We ran DFT (PBE) on Fe2Ni (C2/m, no. 12) and found that its density of states within about 0.2 eV of the Fermi level is 0.802 states/eV per atom, its spin polarisation near the Fermi level is -38.82 % and its largest spin moment on one atom is 2.598 μB.
When YAu2P2 (I4/mmm) is calculated with DFT (PBE), the density of states within about 0.2 eV of the Fermi level is 0.418 states/eV per atom, the Drude plasma energy (mean over directions) is 5.497 eV, the Drude plasma energy (in the basal plane) is 4.004 eV, the Drude plasma energy (along c) is 7.653 eV, the resistivity times mean free path, ρλ (mean over directions) is 12.16 10⁻¹⁶ Ω m² and the resistivity times mean free path, ρλ (in the basal plane) is 20.66 10⁻¹⁶ Ω m².
When Hf2Ti3CN4 (R-3m, no. 166) is calculated with DFT (PBEsol), the density of states within about 0.2 eV of the Fermi level is 0.360 states/eV per atom.
When RhCo (R-3m, no. 166) is calculated with DFT (PBE), the density of states within about 0.2 eV of the Fermi level is 1.405 states/eV per atom, the mean Fermi velocity is 3.675 10⁵ m/s, the spin polarisation near the Fermi level is -28.37 % and the largest spin moment on one atom is 1.899 μB.
When RhPtAl2 (P4/mmm) is calculated with DFT (PBEsol), the density of states within about 0.2 eV of the Fermi level is 0.392 states/eV per atom, the mean Fermi velocity is 5.893 10⁵ m/s, the elastic constant C11 is 216.7 GPa, the elastic constant C12 is 236.6 GPa, the elastic constant C13 is 159.0 GPa and the elastic constant C33 is 331.8 GPa.
When TaSiCSn (P3m1, no. 156) is calculated with rev-vdW-DF2, the density of states within about 0.2 eV of the Fermi level is 0.765 states/eV per atom.
When ScTe (P63/mmc, no. 194) is calculated with SCAN (remark: doubtful: the average over energy may be far from the value at the Fermi level itself, and can even change the other way), the density of states within about 0.2 eV of the Fermi level is 0.599 states/eV per atom.
We ran rSCAN on PtGe (P213, no. 198) and found that its density of states within about 0.2 eV of the Fermi level is 0.290 states/eV per atom.
We ran AM05 on Ca2TiMnO6 (P4/mmm, no. 123) (remark: not the ground state; doubtful) and found that its density of states within about 0.2 eV of the Fermi level is 0.088 states/eV per atom and its spin polarisation near the Fermi level is 92.93 %.
When Sr2RhO4 (I4/mmm) is calculated with vdW-DF-cx, the density of states within about 0.2 eV of the Fermi level is 0.604 states/eV per atom, the spin polarisation near the Fermi level is -11.14 % and the largest spin moment on one atom is 0.288 μB.
We ran DFT (r2SCAN) on Nb3Mo2CN4 (Amm2, no. 38) (+1.5% biaxial strain parallel to (001)) and found that its density of states within about 0.2 eV of the Fermi level is 0.208 states/eV per atom.
Experiment gives Bi (R-3m) a Young's modulus of 31.87 GPa (cast, specific gravity 9.78). Experiment gives Bi (rhombohedral, R-3m) a shear modulus of 12.5 GPa. We ran DFT (PBEsol) on simple cubic Bi and found that its density of states within about 0.2 eV of the Fermi level is 0.550 states/eV per atom, its mean Fermi velocity is 17.01 10⁵ m/s, its shear modulus (Hill average) is 17.56 GPa, its Young's modulus (Hill average) is 47.46 GPa, its elastic constant C11 is 136.6 GPa and its elastic constant C12 is 11.36 GPa.
When 211 MAX phase Ti2AlC (under 9 GPa) is calculated with DFT (PBEsol), the density of states within about 0.2 eV of the Fermi level is 0.344 states/eV per atom.
When CrFeCo3Cu3 (P-4m2, no. 115) is calculated with DFT (PBEsol), the density of states within about 0.2 eV of the Fermi level is 1.052 states/eV per atom, the spin polarisation near the Fermi level is 0.93 % and the largest spin moment on one atom is 2.730 μB.
When Au3Ag2Sn (C2/m, no. 12) (fixed Au3In2Sn cell) is calculated with WC (remark: doubtful), the density of states within about 0.2 eV of the Fermi level is 0.303 states/eV per atom.
As measured, SrRuO3 (Pnma) at ambient pressure has an ordered moment of 1.4 μB (for Ru, neutron powder diffraction). When cubic SrRuO3 (Pm-3m, no. 221) (under 5 GPa) is calculated with DFT (r2SCAN), the density of states within about 0.2 eV of the Fermi level is 0.231 states/eV per atom, the spin polarisation near the Fermi level is -64.90 % and the largest spin moment on one atom is 1.439 μB.
When Cd3In (Pm-3m, no. 221) is calculated with WC, the density of states within about 0.2 eV of the Fermi level is 0.337 states/eV per atom and the mean Fermi velocity is 14.34 10⁵ m/s.
When ErGa2 (P6/mmm, no. 191) (-0.5% biaxial strain parallel to (10-10)) is calculated with DFT (PBEsol), the density of states within about 0.2 eV of the Fermi level is 3.274 states/eV per atom, the mean Fermi velocity is 0.894 10⁵ m/s, the spin polarisation near the Fermi level is -85.58 %, the largest spin moment on one atom is 2.471 μB, the energy relative to the unstrained cell is 44.06 meV/atom and the mean in-plane stress, positive in tension is -0.620 GPa.
When Ta3Ga2 (P4/mbm, no. 127) is calculated with RPBE, the density of states within about 0.2 eV of the Fermi level is 0.327 states/eV per atom.
We ran optB88-vdW on TiMo (C2/m, no. 12) (uniaxial [001] strain of +2.25%) and found that its density of states within about 0.2 eV of the Fermi level is 1.312 states/eV per atom.
We ran BLYP on ScGe (Cmcm, no. 63) (+1% biaxial strain parallel to (100)) and found that its density of states within about 0.2 eV of the Fermi level is 0.535 states/eV per atom and its mean Fermi velocity is 4.095 10⁵ m/s.
We ran DFT-LDA on AlB2-type HfB2 (P6/mmm) (-1.6% uniaxial strain along [0001]) and found that its density of states within about 0.2 eV of the Fermi level is 0.101 states/eV per atom, its energy relative to the unstrained cell is 3.729 meV/atom and its uniaxial stress, positive in tension is -7.181 GPa.
We ran LDA+SOC on WC-type NbN (+2% biaxial strain parallel to (0001)) and found that its density of states within about 0.2 eV of the Fermi level is 0.140 states/eV per atom.
We ran DFT (PBEsol) on TiMoS3Te (P3m1, no. 156) and found that its density of states within about 0.2 eV of the Fermi level is 0.626 states/eV per atom, its spin polarisation near the Fermi level is 32.74 % and its largest spin moment on one atom is 0.300 μB.